First-principles data

## rhombohedral NiAgCu$_{2}$ (No. 166)
DFT-PBE results
remark: doubtful: it includes the strain energy of another functional's geometry
formation energy: 0.15 eV per atom

## monoclinic ordered In$_{0.5}$Sc$_{0.5}$N (No. 12)
DFT-PBEsol results
formation energy: -0.94 eV per atom

## orthorhombic Cd$_{2}$GaTaAs$_{4}$ (No. 25)
PET-OMat-S (machine-learned potential) results
formation energy: -0.04 eV per atom

## trigonal YGa$_{3}$Al$_{2}$N$_{6}$ (No. 156)
DFT (LDA) results
remark: doubtful: it includes the strain energy of another functional's geometry
formation energy: -1.18 eV per atom

## rhombohedral Sc$_{2}$CO (No. 160)
DFT-PBE results
formation energy: -1.57 eV per atom

## trigonal Ga$_{2}$InSbAs$_{2}$ (No. 156)
PET-OMAD-S (machine-learned potential) results
formation energy: -0.15 eV per atom

## InLiS (C2/m)
MACE-MPA-0 (machine-learned potential) results
formation energy: -0.53 eV per atom

## tetragonal K$_{3}$TaO$_{8}$ (No. 121)
MACE-MPA-0 (machine-learned potential) results
formation energy: -1.62 eV per atom

## rhombohedral KLiNb$_{2}$O$_{6}$ (No. 146)
vdW-DF-C09 results
remark: doubtful: it includes the strain energy of another functional's geometry
formation energy: -2.73 eV per atom

## TiNbCSi (R3m)
DFT-PBE results
remark: doubtful: it includes the strain energy of another functional's geometry
formation energy: -0.61 eV per atom

## trigonal LiBaGaF$_{6}$ (No. 149)
DFT-PBE results
formation energy: -3.16 eV per atom

## GeBi2Te4 (I-4m2)
LAK results
remark: doubtful: it includes the strain energy of another functional's geometry
formation energy: 0.10 eV per atom
expt.: GeBi2Te4 (alloy, R-3m): formation enthalpy -114 kJ/mol (quantitative DTA)

## tetragonal Re$_{2}$MoO$_{9}$ (No. 123)
DFT-PBE results
formation energy: -1.71 eV per atom

## hexagonal MoNbN$_{2}$ (No. 187)
DFT-PBE results
remark: doubtful: it includes the strain energy of another functional's geometry
formation energy: -0.63 eV per atom

## tetragonal nickel monosilicide (No. 123)
DFT (LDA) results
formation energy: -0.38 eV per atom
expt.: NiSi (Pnma): formation enthalpy -0.447 eV/atom

## rhombohedral ordered In$_{0.25}$Al$_{0.75}$P (No. 160)
TPSS results
remark: doubtful: it includes the strain energy of another functional's geometry
formation energy: -0.51 eV per atom